First-principles data

| crystal | space group | system | method | remark | result | experiment |
|---|---|---|---|---|---|---|
| La2Rh3Ge | R-3m | - | PBEsol | - | ΔH$_{f}$ -0.84 eV/atom | - |
| CaP$_{4}$ | P2$_{1}$/c | - | PBEsol | doubtful | total (electronic + ionic) dielectric constant 13.3 | - |
| CdZrN2 | R-3m | - | LDA | - | ΔH$_{f}$ -1.23 eV/atom | - |
| Sc$_{2}$Se$_{2}$Te | Immm | - | PBEsol | - | speed of sound (shear waves, polycrystal) 2.490 km s⁻¹; θ$_{D}$ from elastic constants 277.9 K | - |
| Sb2Se2Te | R3m | -3% uniaxial strain along [0001] | r2SCAN+D3(BJ) | - | calculated VBM–CBM gap 0.39 eV | - |
| CdHfO$_{3}$ (cadmium hafnate) | R$\bar{3}$ | - | HSE06 | - | calculated VBM–CBM gap 4.40 eV | - |
| CdGa$_{4}$Sb$_{4}$S | R3m | - | PBEsol | - | V/N 27.8 Å³/atom | - |
| Ca2Zr2PbGeO10 | P1 | - | LDA | doubtful: the cell and its end members may not have kept one structure | mixing energy relative to CaZrGeO$_{5}$ and CaZrPbO$_{5}$ in the P$\bar{1}$ structure 19.05 meV/atom | - |
| GaAl$_{2}$N$_{3}$ | Imm2 | pressurized to 5 GPa | PBEsol | - | total (electronic + ionic) dielectric constant 8.8 | - |
| post-perovskite magnesium metagermanate | - | - | PBEsol | - | ΔH$_{f}$ -2.15 eV/atom | MgGeO3 (phase not stated): formation enthalpy -1208.3 kJ/mol (298 K) |
| ScSb$_{3}$Se$_{4}$Te$_{2}$ | Cm | - | r2SCAN | - | calculated lowest direct bandgap 0.803 eV | - |
| FeSi | Pm-3m | +3% biaxial strain in the (001) plane, other dimensions held | r2SCAN | without LO-TO splitting | top zone-centre optical mode 288 1/cm | unstrained FeSi (cubic B20, P213): highest zone-centre phonon 454 cm⁻¹ (single crystal, 4 K, far-infrared reflectivity) |
| SnPbGe4 | Cm | - | SOGGA | - | calculated VBM–CBM gap 0.00 eV | - |
| CrNb$_{2}$CN$_{2}$ | Immm | under biaxial strain of -3% in the (010) plane | PBEsol | - | V/N 9.6 Å³/atom | - |
| LaPtGa3 | I4mm | - | HSE12s | - | V/N 20.2 Å³/atom | - |
| Mg$_{2}$Hg$_{4}$Se$_{5}$S | Cm | under biaxial strain of +0.75% in the (100) plane | SevenNet-l3i5 (machine-learned potential) | - | V/N 29.1 Å³/atom | - |